* GeO2 in C2/m: LDA (remark: doubtful: it includes the strain energy of another functional's geometry) energy of formation -2.01 eV/atom; vs experiment: GeO2 (P3121): formation enthalpy -550 kJ/mol (298 K, thermochemical tables)
* tantalum molybdenum selenide (TaMoSe4) in Pmma: rVV10 energy of formation -0.65 eV/atom